We ran r²SCAN+D4 on C2H6Se2 (Fdd2, orthorhombic) and found that its theoretical density is 2.49 g/cm³ and its energy relative to competing phases is 94 meV per atom. We ran r²SCAN on Fe7Al (Im-3m, cubic) and found that its largest local moment is 2.75 μ_B, its μ_0M is 2.19 T, its absolute value of the spin polarization at E_F is 18 % and its energetic preference for ferromagnetism over the lowest-lying alternative ordering is 156 meV per magnetic atom. When POBr3 (Pnma, orthorhombic) is calculated with r²SCAN, the r2SCAN high-frequency relative permittivity is 3.03. We ran r²SCAN on HfTi3As2 (I4mm, tetragonal) and found that its atomic volume is 16.6 Å³ per atom. When the (102) surface of NbAu (P4/nmm) is calculated with r²SCAN, the γ_surf is 1.89 J/m². We ran r²SCAN on Ti3Cu2O (P4_132, cubic) and found that its atomic volume is 12.6 Å³ per atom. We ran HSE on Cs2AgAlF6 (R-3m) and found that its calculated minimum direct band gap is 5.51 eV and its calculated band gap in the presence of spin-orbit coupling is 5.44 eV. We ran r²SCAN on Zr5NiSb3 (P63/mcm) and found that its shear modulus G is 69 GPa and its tensile modulus is 174 GPa. Measurements on CaTe (Fm-3m) find a volume of 31.93 Å³/atom (diffraction). We ran r²SCAN on NaCl-type CaTe and found that its atomic volume is 32.5 Å³ per atom. As measured, SrTeO4 (Pbcn) has a volume of 15.40 Å³/atom (295 K, diffraction). We ran r²SCAN on SrTeO4 (Pbcn, orthorhombic) and found that its atomic volume is 15.4 Å³ per atom. We ran r²SCAN on CaSnO3 (R-3, rhombohedral) (remark: the crystal is unstable) and found that its O2 release energy is 5.74 eV per molecule. When the beta-BiI(100) surface (C2/m, monoclinic) is calculated with r²SCAN+rVV10, the γ_surf is 0.13 J/m².